Cu2AlBSe4 in I-4, uniaxially strained by +3% along [001] | GW (G₀W₀@r2SCAN) | calculated smallest direct gap 2.197 eV
Ca2InSbO6 in C2/m, (100) plane strained biaxially by +1.6% | RS-DDH | calculated smallest direct gap 4.606 eV; vs experiment: unstrained Ca2InSbO6 (P21/c): band gap = 4.5 eV (powder, diffuse reflectance)
Sn7S3Se4 in R3m, lattice parameters set to Pb7S3Se4 values | HSE06 | calculated smallest direct gap 0.467 eV
Mg2Zn2SSe3 in P3m1, -2% uniaxial strain along [11-20] | HSE06 | calculated smallest direct gap 2.632 eV
Rb4BiAsSb4 in Fmm2 | HSE06 | calculated smallest direct gap 0.569 eV | orientationally averaged effective hole mass (harmonic average) 0.394 m₀
CaHfO3 in R3c | HSE06 | calculated smallest direct gap 6.438 eV
α-Bi2SeO5, (100) plane strained biaxially by +1.6% | HSE06+D3(BJ) | calculated smallest direct gap 4.158 eV
Cu2TlAlS4 in I-42m | PBE0 | calculated smallest direct gap 1.656 eV
half-Heusler TiRhBi | HSE06 | calculated smallest direct gap 2.006 eV | orientationally averaged effective hole mass (harmonic average) 0.537 m₀
AgInI4 in I-4, at 3 GPa | r2SCAN+D3(BJ)+SOC | calculated smallest direct gap 1.606 eV
BeOsGe in I4mm, lattice parameters set to BeOsSi values | MN12-SX | calculated smallest direct gap 2.259 eV
BeCdSi2As4 in I-4, uniaxial strain ∥ [001]: -2.25%, transverse dimensions constant | HSE06 | calculated smallest direct gap 1.800 eV | energy difference ΔE with respect to the unstrained lattice 4.121 meV per atom | uniaxial stress (tension positive) -2.769 GPa
K2CaCl4 in C2/m, +2% biaxial strain in (010), no Poisson relaxation | HSEsol | calculated smallest direct gap 6.235 eV
Ba6S5Te in C2/m, applied [001]–[010] shear of +2.25% | RS-DDH+SOC | calculated smallest direct gap 3.302 eV
HfPbO4 in Pmmm | PBEsol | calculated smallest direct gap 0.312 eV
Sr2OS in R-3m, lattice parameters set to Ba2OS values | r2SCAN+D3(BJ) | calculated smallest direct gap 2.876 eV
Cd4SSe3 in R3m | PBEsol | calculated smallest direct gap 0.517 eV
Ag2PbTiS2Se2 in C2 | r2SCAN | calculated smallest direct gap 0.603 eV
Li2InAlSeS3 in P1, +0.8% biaxial strain in the (001) plane | M08-HX | calculated smallest direct gap 5.942 eV
RbSrSbCl6 in P312, lattice parameters set to RbCaSbCl6 values | HSE06 | calculated smallest direct gap 4.449 eV
Al3AsSb2 in I-4m2 | PBEsol+D3(BJ) | calculated smallest direct gap 0.941 eV
RbNaCa2P2 in P4mm | DD-RSH-CAM | calculated smallest direct gap 2.309 eV
NaSr2LaS4 in P2/m | r2SCAN | calculated smallest direct gap 2.141 eV
InGa5P4As2 in P3m1, lattice parameters set to InAl5P4As2 values | r2SCAN | calculated smallest direct gap 0.815 eV